rhombohedral VKS2 (R3m, rhombohedral) was studied in PET-OMat-S (machine-learned potential), where its bulk elastic modulus equals 56 GPa.

In2SbAl2P5 (I-4m2) was studied in GGA-PBEsol (remark: without LO-TO splitting), where its ω_max(Γ) equals 413 cm^-1.

tetragonal ordered CdS0.8Se0.2 (I4/m, tetragonal) (-2% uniaxial strain parallel to [001]) was studied in vdW-DF-C09, where its theoretical VBM–CBM gap equals 0.00 eV.

rhombohedral silicon (R-3m, rhombohedral) was studied in GGA-PBEsol (remark: doubtful), where its mean Fermi speed equals 14.71 10⁵ m/s.

orthorhombic Bi2AgSb (Pmmm, orthorhombic) was studied in MACE-MPA-0 (machine-learned potential), where its volume equals 29.8 Å^3/atom.

Within SevenNet-0 (machine-learned potential), rhombohedral PbAl2BaO6 (R-3, rhombohedral) is found to have a Hill shear modulus of 39.39 GPa, an aggregate Young's modulus Y (VRH) of 102.1 GPa, a stiffness matrix element C11 of 183.0 GPa, a stiffness matrix element C12 of 67.48 GPa, a stiffness matrix element C13 of 33.57 GPa and a stiffness matrix element C33 of 134.9 GPa.

Within AM05, monoclinic GaZnSiN3 (Cc, monoclinic) is found to have a theoretical VBM–CBM gap of 3.00 eV.

monoclinic PdRhZr4P2 (Pm, monoclinic) was studied in optB88-vdW, where its electronic DOS in a window of about ±0.2 eV centered on the Fermi energy equals 0.692 states/eV per atom.

Within PET-OMat-S+D3(BJ) (machine-learned potential), orthorhombic ordered Hf0.5Zr0.5Se5 (Amm2, orthorhombic) (-2.4% (001) biaxial strain) is found to have a strain energy per atom of 10.13 meV atom⁻¹ and an avg. in-plane stress (+ = tension) of -2.772 GPa.

Within GGA-PBEsol, rhombohedral niobium gallium carbide (R-3m, rhombohedral) is found to have a bulk elastic modulus of 181 GPa.

Within LDA, cubic Co2Np (Fd-3m, cubic) is found to have a volume of 12.4 Å^3/atom. In the lab, it shows a volume of 14.56 Å³/atom (diffraction).

Ga2Te5 (I4/m) (+1% uniaxial strain along [100]) was studied in PET-OMat-S+D3(BJ) (machine-learned potential), where its strain energy per atom equals 0.429 meV atom⁻¹ and its σ (uniaxial, tension positive) equals 0.449 GPa.

Within WC, PbHgSeTe (Pmm2) (remark: doubtful: the gap is so narrow that the bands may be crossed or inverted) is found to have a theoretical lowest direct band-gap energy E_dir of 0.969 eV.

Within r2SCAN+D3(BJ), monoclinic C12H8AgN5O3 (C2, monoclinic) (at p = 4 GPa) is found to have a volume of 9.1 Å^3/atom. Experimentally, C12H8AgN5O3 (C2) at ambient pressure has a volume of 11.46 Å³/atom (293 K, diffraction).

Within revPBE0, monoclinic As4Se2S3 (C2/c, monoclinic) (-1.2% uniaxial strain parallel to [100]) is found to have a strong optical absorption onset E_onset at 10 μm⁻¹ of 2.860 eV, a reflectivity at 589 nm of 26.55 %, a 589 nm refractive index of 3.126, a 193 nm refractive index of 2.272 and an extinction coefficient k at 193 nm of 1.805.

Within HSE, cubic barium aluminum niobate (Fm-3m, cubic) (remark: doubtful: it includes the strain energy of another functional's geometry) is found to have an enthalpy of formation of -3.09 eV atom⁻¹.

hexagonal PuNaCO5 (P63/mmc, hexagonal) was studied in r²SCAN, where its bulk elastic modulus equals 49 GPa.

Lu9Al3SO2 (P-3m1) was studied in GGA-PBEsol, where its enthalpy of formation equals -1.12 eV atom⁻¹.

S (P21/c) was studied in r2SCAN+D3(BJ), where its harmonic mean of the directional hole effective masses equals 1.188 m_e.

Within TPSS, hexagonal CuCo3 (P63/mmc, hexagonal) is found to have an electronic DOS in a window of about ±0.2 eV centered on the Fermi energy of 0.852 states/eV per atom, a spin polarisation near the Fermi level of -63.94 % and a largest single-site spin moment (m_max) of 1.695 Bohr magnetons.

tetragonal MnMgSi (P4/nmm, tetragonal) (uniaxial [001] strain of +2.4%, laterally clamped) was studied in r²SCAN (remark: doubtful), where its orbital magnetic moment μ_L of the most magnetic species equals 0.020 Bohr magnetons, its strain energy per atom equals 4.653 meV atom⁻¹ and its σ (uniaxial, tension positive) equals 3.750 GPa.

Within LDA, tetragonal Fe5Ge (P4/mmm, tetragonal) is found to have a net spin moment of 1.90 μ_B/atom.

Within HSE, hexagonal Sn2InLa6 (P-62m, hexagonal) is found to have a theoretical VBM–CBM gap of 0.00 eV.

trigonal ordered Cd0.5Mg0.5S0.25Se0.75 (P3m1, trigonal) was studied in TASK, where its harmonic mean of the directional hole effective masses equals 0.552 m_e.

Within HSE06+BSE, rhombohedral yttrium bromide (R-3, rhombohedral) is found to have a ground-state direct-exciton binding energy of 1.447 eV, a lowest bright exciton energy of 4.096 eV and a n at 589 nm including e–h interaction of 1.984.

tetragonal FeHg (P4/mmm, tetragonal) (lattice parameters set to PtFe values) was studied in WC, where its electronic DOS in a window of about ±0.4 eV centered on the Fermi energy equals 1.621 states/eV per atom and its largest single-site spin moment (m_max) equals 1.975 Bohr magnetons.

monoclinic C4S6 (P21/c, monoclinic) ((010) in-plane biaxial strain of -3%, no out-of-plane cell relaxation) was studied in rVV10, where its harmonic mean of the directional hole effective masses equals 1.573 m_e, its strain energy per atom equals 4.067 meV atom⁻¹ and its avg. in-plane stress (+ = tension) equals -1.264 GPa.

Within r²SCAN, tetragonal MnLa2O4 (I4/mmm, tetragonal) is found to have a volume of 14.0 Å^3/atom.

cubic silver tetracyanoborate (P-43m, cubic) (uniaxial [001] strain of +1.6%, laterally clamped) was studied in GGA-PBEsol (remark: doubtful), where its harmonic mean of the directional hole effective masses equals 4.085 m_e.

AuRhO2 (R-3m) was studied in HSE (remark: doubtful: two programs disagree under PBEsol), where its enthalpy of formation equals -0.67 eV atom⁻¹.

Ca6Cd2N (Fm-3m) (-0.5% biaxial strain in the (111) plane) was studied in BEEF-vdW, where its volume equals 29.4 Å^3/atom.

Within SevenNet-l3i5 (machine-learned potential), monoclinic NbBi2CsSe6 (C2/m, monoclinic) (remark: doubtful: it relaxed to a cell whose proportions differ from the given one's by over 8%) is found to have a volume of 35.8 Å^3/atom.